| Formula | Space group | Case | measured | Method | Remark | Volume [Å³/atom] |
|---|---|---|---|---|---|---|
| CoPt2NiGe4 | Pm | +1.6% uniaxial strain along [100] | - | vdW-DF-C09 | - | 15 |
| CoNi2Pd2 | R3m | - | - | PET-OMat-S (machine-learned potential) | - | 13 |
| Mg4SiGe | P4/mmm | - | - | PET-MAD-S 1.6+D3(BJ) (machine-learned potential) | - | 21 |
| wurtzite MgS | P63mc | -0.8% biaxial strain in the (0001) plane | unstrained MgS (Fm-3m): volume 17.61 Å³/atom (diffraction) | PET-OMat-S (machine-learned potential) | - | 23 |
| CdZnSe2 | P3m1 | - | - | PBEsol | - | 25 |
| 2H delafossite CuAlO2 | - | P = 8 GPa | CuAlO2 (P63/mmc) at ambient pressure: volume 9.99 Å³/atom (diffraction) | rigid-ion Morse (force field) | - | 9 |
| Ag1 In1 Te2 | P-4m2 | P = 1.5 GPa | Ag1 In1 Te2 (I-42d) at ambient pressure: volume 33.02 Å³/atom (diffraction) | PBE | - | 33 |
| Ga3 N6 Sc2 Y1 | C2 | (010) plane strained biaxially by +1% | - | PET-OMat-S+D3(BJ) (machine-learned potential) | - | 11 |
| cubic BAs | F-43m | - | volume 13.63 Å³/atom (diffraction) | PBEsol | - | 14 |
| O9 Pb3 Ti1 Zr2 | Pm | - | - | WC | - | 14 |
| PbSnO2 | Cmc21 | at 1.5 GPa | - | r2SCAN+rVV10 | - | 17 |
| HfZrCN | P2/m | -1% uniaxial strain along [001] | - | MACE-MPA-0 (machine-learned potential) | - | 12 |
| CaMnSi | P4/nmm | -0.75% uniaxial strain along [001] | unstrained CaMnSi (P4/nmm): volume 20.81 Å³/atom (diffraction) | MACE-MPA-0 (machine-learned potential) | doubtful: it relaxed to a cell whose proportions differ from the given one's by over 8% | 21 |
| SrC2N2S2 | C2/c | -1.6% uniaxial strain along [010] | unstrained SrC2N2S2 (C2/c): volume 19.12 Å³/atom (diffraction) | PBE | - | 20 |
| hexagonal La2O2S | P-3m1 | +1.2% biaxial strain in the (11-20) plane | unstrained La2O2S (P-3m1): volume 19.70 Å³/atom (diffraction) | optB88-vdW | - | 20 |
| Ge1 Hf1 O6 Sc2 | R-3 | P = 3 GPa | - | PET-OMAD-S+D3(BJ) (machine-learned potential) | - | 13 |
| Cd2Zn3S3Se2 | R3m | -1.5% uniaxial strain along [0001] | - | MACE-MPA-0+D3(BJ) (machine-learned potential) | - | 23 |
| F1 Sc1 Te3 Zn2 | P-6m2 | - | - | optB88-vdW | - | 22 |
| K6 Nb1 Se16 Ta1 | C2 | (001) plane strained biaxially by +2% | - | SevenNet-0 (machine-learned potential) | - | 32 |
| calcite LuBO3 | R-3c | - | volume 11.31 Å³/atom (diffraction) | PBE | - | 12 |
| C1 N1 Ta1 Ti1 | P4/mmm | - | - | PBE | - | 10 |
| Nb1 W3 | Pm-3m | - | - | PBE | - | 17 |
| As1 In2 P1 | Pm | - | - | PET-OMat-S (machine-learned potential) | - | 28 |
| O4 Si1 Sn1 | C2 | - | - | LDA | - | 16 |
| Cs1 I6 K1 Pb2 | P4/mmm | - | - | PET-OMAD-S (machine-learned potential) | - | 48 |
| As3 Ga5 In1 Sb3 | Cm | - | - | LDA | - | 26 |
| RbC8 | P6/mmm | -2% uniaxial strain along [0001] | - | SevenNet-l3i5 (machine-learned potential) | - | 14 |
| O4 Ru1 V1 | Cmmm | -1.2% uniaxial deformation along [001] | - | vdW-DF-cx | - | 10 |
| Cu1 Li2 Mn3 O8 | R-3m | - | - | SevenNet-l3i5 (machine-learned potential) | - | 10 |
| As1 H2 I1 Na2 | Pm | - | - | PBE | - | 22 |
| Nb1 O6 Pb2 Zr1 | P4/mmm | (001) plane strained biaxially by +1% | - | PBE | - | 14 |
| tetragonal PbTiO3 | - | (001) plane strained biaxially by -2.4% | unstrained PbTiO3 (P4mm): volume 12.68 Å³/atom (298 K, diffraction) | TPSS | - | 13 |